3R-MoS2 [R3m] by PBE+D3(BJ) (remark: doubtful) -> mean electronic dielectric constant ε_∞ 13.06, isotropically averaged refractive index n(λ → ∞) 3.615 [measured: refractive index 4.12 (3-layer polytype, at 1520 nm, in the basal plane, s-SNOM imaging of waveguide modes); MoS2 (2H, P63/mmc): electronic permittivity 6.25 (single crystal, along c, 298 K, infrared reflectance)]
GeTiO₄ [P321, trigonal] by DFT-PBEsol -> mean electronic dielectric constant ε_∞ 2.973, isotropically averaged refractive index n(λ → ∞) 1.724, optical anisotropy Δn (n_e − n_o) 0.013
ordered Hf₀.₅Zr₀.₅O₂ [I4₁/a, tetragonal] by DFT-PBE -> mean electronic dielectric constant ε_∞ 5.256, isotropically averaged refractive index n(λ → ∞) 2.292, optical anisotropy Δn (n_e − n_o) -0.138
defect chalcopyrite cadmium aluminum selenide [I4̄, tetragonal] by DFT-PBEsol -> mean electronic dielectric constant ε_∞ 6.477, isotropically averaged refractive index n(λ → ∞) 2.545, optical anisotropy Δn (n_e − n_o) -0.021